First-principles data

| Compound | Symmetry | Case | Method | Remark | Result | measured |
|---|---|---|---|---|---|---|
| Nb2MoSe2Te4 | P3m1 | S substituting for Te (site 3 of 4), 1 in 16 | r2SCAN+rVV10 | - | unit-cell parameter a 3.528 Å; c-axis length 21.28 Å; ⟨d⟩ from the doped site to its 3 NNs 2.422 Å; ΔV_atom/V_atom -0.833 % | - |
| Hf2Co3Al | P63/mmc | (10-10) surface, 13.0 Å film | HSE | - | computed E_gap 0.0 eV | - |
| Ga4AlAsSb4 | Cm | (010)-oriented surface, film 6.4 angstroms in thickness | HSE | - | CBM depth below vacuum 4.5 eV | - |
| MgScCu2Ga2 | P-3m1 | - | SOGGA | - | mean density of states in a window of roughly ±0.4 eV centred on EF 0.418 states/eV per atom | - |
| Ti4AlSnC2 | P-6m2 | (11-20)-oriented surface, film 4.6 angstroms in thickness | r²SCAN | - | computed E_gap 0.0 eV | - |
| beta-YF3-type GdF3 | - | (010)-oriented surface, film 3.5 angstroms in thickness | HSE | - | net spin moment 1.8 μB/atom | - |
| RuIr3 | R-3m | (11-20)-oriented surface, film 6.7 angstroms in thickness | r²SCAN | - | work function φ 4.6 eV | - |
| WB2 | R-3m | (11-20) surface, 11.7 Å film | HSE | - | work function φ 4.4 eV | - |
| Mn2RuAl5 | Imm2 | - | r²SCAN | doubtful | net spin moment 0.4 μB/atom | - |
| LaAgSeTe | R-3m | (11-20)-oriented surface, film 11.8 angstroms in thickness | r²SCAN | - | computed Eg (direct) 1.861 eV | - |
| Fe2PtPdSi2 | P4mm | Mn at the Fe position (Mn(Fe)), 1 out of 8 | BEEF-vdW | - | mean density of states in a window of roughly ±0.4 eV centred on EF 0.642 states/eV per atom; DOS spin polarization near EF -62.59 %; net μ_spin per cell 15.47 Bohr magnetons; largest local magnetic moment (spin contribution) 2.549 Bohr magnetons | - |
| CsCl-type YbZn | - | Al at the Zn position (Al(Zn)), 1 out of 16 | OFR2 | doubtful: it includes the strain energy of another functional's geometry | ΔE_sub 0.3 eV | - |
| Hf2GaN | R-3m | - | r²SCAN | - | atomic volume 15 Å³ per atom | - |
| 1T-TiSe2 | - | Au at the Ti position (Au(Ti)), 1 out of 9 | HSE12s | - | mean density of states in a window of roughly ±0.4 eV centred on EF 0.209 states/eV per atom | - |
| CaCo2Ga3 | Cmcm | Ge at the Ga position (Ge(Ga)) (9-fold site), 1 out of 12 | SevenNet-0 (machine-learned potential) | - | ΔE_sub -0.1 eV | - |
| Hf4NiAl | P4/mcc | neutral Ni-on-Al antisite (Ni(Al)), 24-site supercell | r²SCAN | - | mean density of states in a window of roughly ±0.4 eV centred on EF 1.187 states/eV per atom | - |
| Co2PdNi2 | R-3m | - | GGA-PBEsol | - | atomic volume 11 Å³ per atom | - |
| Sr2NiPt3SiGe3 | P-4m2 | - | r²SCAN | - | unit-cell parameter a 4.322 Å; c-axis length 10.11 Å; theoretical density 9.368 g/cm³; average nearest-neighbor distance 2.654 Å; average distance between Si and its 4 nearest neighbours 2.484 Å; average distance between Ge and its 4 nearest neighbours 2.490 Å | - |
| Mn3Al8CdSi | Cm | middle pair | GGA-PBEsol | doubtful: the moment doesn't fit the electron count, so bands are partly filled on this k-mesh | computed gap between the highest occupied and lowest unoccupied levels 0.000 eV | - |
| Ag2HgGeSe4 | I-42m | (100)-oriented surface, film 11.8 angstroms in thickness | r2SCAN+D3(BJ) | - | surface energy γ 0.5 J/m² | - |
| LiAlSe2 | I-42d | (110)-oriented surface, film 4.1 angstroms in thickness | HSEsol | - | computed E_gap 4.0 eV | bulk LiAlSe2 (Pna21): band gap = 3.6 eV (powder, optical band gap) |
| CaPt2GeSi | P4/nmm | (100)-oriented surface, film 10.6 angstroms in thickness | r2SCAN+SOC | - | mean density of states in a window of roughly ±0.2 eV centred on EF 0.366 states/eV per atom | - |
| Ca3Mg2Al | Cmmm | - | LDA | - | mean density of states in a window of roughly ±0.4 eV centred on EF 0.746 states/eV per atom | - |
| Ta3Ir3RuAl | I4/mmm | - | TM | - | atomic volume 15 Å³ per atom | - |
| GaNbO4 | I41md | - | HSE | - | unit-cell parameter a 6.558 Å; c-axis length 6.030 Å; theoretical density 5.804 g/cm³; average nearest-neighbor distance 1.934 Å; shortest interatomic distance 1.905 Å | - |
| HfMn2O3 | P-62c | - | HSE | - | formation enthalpy -2.0 eV per atom | - |
| Ag4Cu | C2/m | - | r2SCAN+D4 | - | mean density of states in a window of roughly ±0.4 eV centred on EF 0.264 states/eV per atom | - |
| In6GaNAs6 | Cm | neutral As monovacancy (V(As)) (site 3 of 6), vs. pure elements, 42 atoms/cell | GGA-PBEsol | doubtful | formation energy 1.9 eV | - |
| WAs2 | C2/m | neutral interstitial Au (Au(i)), 36-site supercell | HSEsol | - | mean density of states in a window of roughly ±0.4 eV centred on EF 0.269 states/eV per atom | - |
| Zn3Ga3Al | R-3 | neutral Zn-on-Ga antisite (Zn(Ga)), vs. pure elements, 28 atoms/cell | SevenNet-0 (machine-learned potential) | - | formation energy 0.0 eV | - |
| ZrNbMn4 | F-43m | neutral Nb vacancy, 24-atom cell | r²SCAN | - | mean density of states in a window of roughly ±0.4 eV centred on EF 0.905 states/eV per atom; DOS spin polarization near EF 5.46 %; net μ_spin per cell 27.69 Bohr magnetons; largest local magnetic moment (spin contribution) 2.556 Bohr magnetons | - |
| Cd2SnO4 | C2/m | (110) surface, 12.5 Å film | HSE | - | computed Eg (direct) 2.253 eV | - |